Within PBE+D3(BJ), Cu₂PI (P-6m2, hexagonal) (under an applied pressure of 3 GPa) is found to have a lattice parameter along the a axis of 4.013 Å, a cell length c of 17.94 Å, a mass density of 5.676 g/cc, a nearest-neighbor distance averaged over all atoms of 2.368 Å, a shortest bond length from Cu to its first coordination sphere of 2.267 Å and a distance from Cu to its farthest first-shell neighbor of 2.628 Å.
Within r²SCAN+SOC, ZrSi₂ (Cmcm, orthorhombic) is found to have a N(E) within ~0.2 eV of E_F of 0.234 states/eV per atom.
rutile TiO₂ (P4₂/mnm, tetragonal) (+2% [001] uniaxial strain) was studied in HSE06 hybrid DFT, where its calculated band gap E_g equals 3.28 eV. In experiments on unstrained TiO2 (rutile, P42/mnm), the band gap is 3.0 eV (direct).
MoC₂ (P6₂22, hexagonal) was studied in DFT-LDA, where its N(E) within ~0.2 eV of E_F equals 0.372 states/eV per atom.
Within r2SCAN meta-GGA, YSi₂ (P6/mmm, hexagonal) is found to have a mean atomic volume of 19.1 Å³ per atom. When it is measured, the volume is 17.71 Å³/atom (diffraction).
orthorhombic perovskite ZnNaF₃ (+1.5% isotropic strain within the (001) plane) was studied in DFT (PBEsol), where its energy relative to the unstrained structure equals 1.947 meV per atom and its mean in-plane stress (negative in compression) equals 1.836 GPa.
PtMnP (P-62m, hexagonal) was studied in rev-vdW-DF2, where its N(E) within ~0.2 eV of E_F equals 0.692 states/eV per atom, its DOS spin polarization near E_F equals -10.20 % and its largest on-site spin moment equals 3.117 Bohr magnetons.
TiHfS₄ (P2/m, monoclinic) (+0.75% shear deformation between [010] and [001]) was studied in GLLB-SC, where its calculated band gap E_g equals 0.67 eV.
Within PW91, Al₄AsPSb₂ (P1, triclinic) is found to have a calculated band gap E_g of 0.81 eV.
An ultrathin sheet of As₄S₃Se₃ was studied in HSE06 hybrid DFT, where its VBM depth below vacuum equals 5.85 eV.
Within r2SCAN meta-GGA, AlScYN₃ (Pm, monoclinic) is found to have a calculated direct gap E_g,dir of 0.994 eV.
Within DFT-LDA, ZrSiC₂ (P3m1, trigonal) (+1% isotropic strain within the (0001) plane) is found to have an energy relative to the unstrained structure of 2.591 meV per atom and a mean in-plane stress (negative in compression) of 3.182 GPa.
GeSi₂O₆ (C2, monoclinic) (+0.5% isotropic strain within the (001) plane) was studied in CHGNet 0.3.0+D3(BJ) (machine-learned potential), where its energy relative to the unstrained structure equals 0.135 meV per atom and its mean in-plane stress (negative in compression) equals 0.317 GPa.
Within HSE06@PBE, SiO₂ (Ima2, orthorhombic) (+2.25% isotropic strain within the (100) plane) is found to have a calculated band gap E_g of 7.40 eV. In the lab, unstrained SiO2 (α-quartz, P3121) shows a band gap of 8.9 eV.
VHf₂N₃ (P2₁/m, monoclinic) was studied in PET-OMat-S (machine-learned potential), where its formation energy from the elements equals -1.53 eV per atom.
Within AM05, an ultrathin sheet of PdPtSe₂S₂ (-0.8% in-plane biaxial strain) is found to have an electron effective mass m* of 0.55 m0.
Ni₃FeB₂ (Fmm2, orthorhombic) (-0.75% isotropic strain within the (100) plane) was studied in DFT (PBEsol), where its N(E) within ~0.2 eV of E_F equals 0.799 states/eV per atom, its DOS spin polarization near E_F equals -31.23 % and its largest on-site spin moment equals 1.924 Bohr magnetons.
Within DFT (PBE), FeGaO₃ (R32, rhombohedral) (+2.4% isotropic strain within the (11-20) plane) (remark: not the ground state) is found to have a net spin moment of 1.00 μ_B/atom. When unstrained FeGaO3 (orthorhombic Pc2_1n, Pna21) is measured, the saturation moment per atom is 0.09 μB (ceramic, 5 K, vibrating sample magnetometry).
Within r2SCAN meta-GGA, Al₂LaYO₆ (P-3m1, trigonal) is found to have a mean atomic volume of 12.6 Å³ per atom.
CsCl-type RuSi (Pm-3m) (+1.5% biaxial strain in the (110) plane) was studied in DFT (PBEsol), where its N(E) within ~0.2 eV of E_F equals 0.119 states/eV per atom, its energy relative to the unstrained structure equals 7.187 meV per atom and its mean in-plane stress (negative in compression) equals 6.221 GPa.
Ga₂Sc₈InYN₁₂ (C2/m, monoclinic) was studied in DFT (PBEsol), where its harmonic mean of the directional hole effective masses equals 0.377 m0.
Within HSE03, GeSi2N4 (R3m) is found to have a calculated band gap E_g of 3.57 eV.
Within DFT (PBE), an ultrathin sheet of MoTiSe₂Te₂ is found to have a vacuum work function of 4.63 eV.
WSnO₅ (Pm, monoclinic) (+1.5% isotropic strain within the (001) plane) was studied in DFT (PBEsol), where its energy relative to the unstrained structure equals 4.687 meV per atom and its mean in-plane stress (negative in compression) equals 4.038 GPa.